At the PW91 level, ordered Si0.5Sn0.5 (P63mc) shows a B0 of 56 GPa. At the DFT (PBEsol) level, MgO2 (magnesium peroxide) (R-3m) shows a volume per atom of 10.0 Å³ per atom. At the DFT (PBE) level, Cs2PbSnI6 (P4/mmm) shows a calculated lowest direct band-gap energy E_dir of 0.867 eV. As measured, Cs2PbSnI6 (alloy, Pnma) has a band gap of 1.35 eV (film, optical absorption onset). According to DFT (PBEsol), In2AlP2Sb (Imm2) (remark: without LO-TO splitting) has a highest phonon wavenumber at q = 0 (without LO–TO splitting) of 367 cm^-1. At the DFT (PBE) level, In3GaP4 (Cm) (-1.5% biaxial strain in the (001) plane) shows a volume per atom of 24.5 Å³ per atom. At the DFT (PBEsol) level, spinel germanium nitride shows a static relative permittivity of 15.6. In the lab, Ge3N4 (phase not stated) shows a static permittivity of 6.5 (film). According to DFT-LDA, Ta2Te5 (I4/mmm) has a calculated Eg of 0.00 eV. According to r2SCAN meta-GGA, Ga4ScAlN6 (Cm) has a min. Al–1NN distance of 1.872 Å and a maximum distance from Al to its first-shell neighbors of 1.935 Å. At the DFT-LDA level, FeSe (iron selenide) (P63/mmc) (constrained to the MnSe lattice) shows a DOS near EF (about ±0.2 eV) of 1.615 states/eV per atom, a ⟨vF⟩ of 1.096 10⁵ m/s and a maximum local spin moment of 3.080 Bohr magnetons. At the DFT (PBEsol) level, B2 IrAl (Pm-3m) shows a unit-cell parameter a of 2.990 Å, a crystallographic density Dx of 13.62 g/cm3 and a mean NN distance of 2.589 Å. In experiments on it, a = 2.987 Å and the density is 13.709 g/cm³ (X-ray). According to DFT (PBEsol), Ga3As2Sb (P3m1) has a B0 of 61 GPa. According to DFT (PBE), TiO2 (titanium dioxide) (P42/nmc) has a lowest ω_opt(Γ) (< 0 if imaginary) of -61.79 cm^-1. At the DFT (PBEsol) level, ordered AlP0.5Sb0.5 (P3m1) (ε_[11-20] = -1.5%, uniaxial) shows a lowest ω_opt(Γ) (< 0 if imaginary) of 61.57 cm^-1. At the HSE06 hybrid DFT level, Al2NP (P3m1) (+1% biaxial strain in the (0001) plane, other dimensions held) shows a calculated lowest direct band-gap energy E_dir of 0.237 eV. At the WC level, RuNi7Si4 (P-3m1) (remark: doubtful: the average over energy may be far from the value at the Fermi level itself, and can even change the other way) shows a DOS near EF (about ±0.4 eV) of 0.545 states/eV per atom. According to DFT (PBEsol), Co7Ni (Pmm2) (-0.75% biaxial strain in the (001) plane) has a calculated Eg of 0.00 eV. According to DFT (PBE), CaPbSn2O6 (I-42m) (remark: doubtful) has a directionally averaged hole effective mass (harmonic mean) of 1.361 m₀. At the PET-OMAD-S (machine-learned potential) level, CuIr (P-6m2) shows a lowest ω_opt(Γ) (< 0 if imaginary) of 115.1 cm^-1. At the DFT (PBEsol) level, HfSnO4 (P-4m2) shows a volume per atom of 11.2 Å³ per atom. According to DFT (PBE), ordered Hf0.5Ti0.5N (Pmmn) (constrained to the HfZrN2 lattice) has a DOS near EF (about ±0.2 eV) of 0.366 states/eV per atom. At the PW91 level, ordered Sc0.5Al0.5N (Cm) (ε_[001] = +3%, uniaxial) (remark: doubtful) shows a directionally averaged hole effective mass (harmonic mean) of 2.629 m₀. At the r2SCAN meta-GGA level, WMoSe4 (P-6m2) (+2% biaxial strain in the (0001) plane) shows a calculated lowest direct band-gap energy E_dir of 1.169 eV. As measured, unstrained WMoSe4 (alloy, P63/mmc) has a smallest direct gap of 1.6 eV (80 K, reflectance). According to r2SCAN meta-GGA, LaNiGa2 (Cmmm) (ε_[010] = +2.4%, uniaxial) has a DOS near EF (about ±0.2 eV) of 0.625 states/eV per atom. At the MACE-MPA-0 (machine-learned potential) level, CuSnO2 (P4mm) (remark: doubtful: it includes the strain energy of another functional's geometry) shows a formation energy of -0.94 eV atom⁻¹. At the DFT (PBE) level, In4AsPSb2 (Pm) (under uniaxial strain of +2% in the [100] direction, other dimensions fixed) shows a strain energy of 2.486 meV per atom and a uniaxial normal stress (compression negative) of 1.243 GPa. According to DFT (PBE), KH3F4 (R-3c) has a unit-cell parameter a of 7.439 Å, a lattice parameter c of 12.98 Å, a crystallographic density Dx of 1.891 g/cm3, a mean NN distance of 1.269 Å, a min. K–1NN distance of 2.738 Å and a maximum distance from K to its first-shell neighbors of 2.738 Å. In experiments on it, a = 7.458, c = 11.818 Å (crystal structure determination). At the DFT (PBE) level, In2GeHfO7 (Cm) (under biaxial strain of -3% in the (001) plane) shows a volume per atom of 14.3 Å³ per atom. At the DFT-LDA level, LaNi2Ge2 (I4/mmm) (+1% uniaxial strain along [001], other dimensions held) shows a DOS near EF (about ±0.2 eV) of 0.786 states/eV per atom. According to DFT (PBE), Ge3ZrHf2O9 (P4/mmm) has a directionally averaged hole effective mass (harmonic mean) of 1.667 m₀. According to DFT (PBEsol), Al5P3As2 (Imm2) (remark: doubtful) has an average high-frequency dielectric constant of 8.773 and a n∞ (orientational average) of 2.962. At the HSE06@PBE level, a freestanding sheet of MoSe2 (molybdenum diselenide) (constrained to the MoS2 lattice) shows a conduction band minimum below the vacuum level of 3.44 eV. According to PET-MAD-S 1.6 (machine-learned potential), MgSiAs2O8 (Amm2) (ε_[010] = +2%, uniaxial) has a strain energy of 3.670 meV per atom and a uniaxial normal stress (compression negative) of 5.230 GPa.